First-principles data

formula & symmetry & case & method & volume [Å³ per atom] & experimental value \\
\hline
La3CuZn2CdSi2 & Amm2 & - & DFT (PBEsol) & 21 & - \\
Co$_{3}$Ni & P6$_{3}$/mmc & - & AM05 & 10 & - \\
A15 Nb3Sn & Pm-3n & -2% biaxial strain in the (110) plane & DFT (r2SCAN) & 18 & unstrained Nb3Sn (Pm-3n): volume = 18.42 Å³/atom (diffraction) \\
Y$_{4}$Zn$_{3}$Ga & R$\bar{3}$m & at 3 GPa & DFT (r2SCAN) & 22 & - \\
Ta$_{2}$W$_{3}$Ru$_{4}$ & P$\bar{3}$m1 & - & DFT (PBEsol) & 15 & - \\
TaW2C2 & R-3m & - & DFT (PBEsol) & 12 & - \\
BaScRhO$_{6}$ & P$\bar{3}$1c & -1% biaxial strain parallel to (0001) & PET-OMat-S (machine-learned potential) & 16 & - \\
AgI$_{3}$ & R$\bar{3}$m & - & DFT (PBEsol) & 38 & - \\
tetragonal perovskite SrSnO$_{3}$ & - & +3% biaxial strain parallel to (001) & hybrid DFT (HSE06) & 14 & unstrained SrSnO3 (Pnma): volume = 13.07 Å³/atom (diffraction) \\
MgZn$_{2}$O$_{3}$ & P$\bar{3}$m1 & +1.6% biaxial strain parallel to (0001) & DFT (r2SCAN) & 10 & - \\
CuSbSeTe & R$\bar{3}$m & - & rev-vdW-DF2 & 26 & - \\
Na2ThSb2 & P-3m1 & - & HSEsol & 31 & - \\
Y6As2SbBi3 & C2/m & - & PET-MAD-S 1.6 (machine-learned potential) & 29 & - \\
Zr$_{2}$RuPt$_{3}$Si$_{4}$ & P$\bar{4}$m2 & at 10 GPa & DFT (PBEsol) & 15 & - \\
Mg$_{2}$YAsO$_{6}$ & R3 & - & rSCAN & 11 & - \\
NbV4Pd5 & P4/mmm & - & DFT (PBEsol) & 14 & - \\
Zr$_{2}$TiPd$_{2}$Ni$_{2}$As$_{4}$ & Pm & - & DFT (PBEsol) & 16 & - \\
YAgSn & P6$_{3}$mc & +3.6% biaxial strain parallel to (0001) & DFT (r2SCAN) & 25 & - \\
La2Cu2AlInGa4 & Pmm2 & +1.5% biaxial strain in the (100) plane & MACE-MPA-0 (machine-learned potential) & 21 & - \\
CoNiGeSi & Pm & - & DFT (r2SCAN) & 12 & - \\
NaCa$_{3}$Ta$_{4}$N$_{8}$ & R$\bar{3}$m & - & DFT (r2SCAN) & 12 & - \\
Ti$_{3}$NbFe & C2/m & at 4 GPa & MACE-MPA-0 (machine-learned potential) & 15 & - \\
ordered In$_{0.4}$Ga$_{0.6}$N & Cm & - & DFT (r2SCAN) & 13 & - \\
C$_{5}$H$_{3}$ClN$_{2}$O$_{2}$ & P1 & at 4 GPa & DFT (LDA) & 9 & C5H3ClN2O2 (P1) at ambient pressure: volume = 11.50 Å³/atom (100 K, diffraction) \\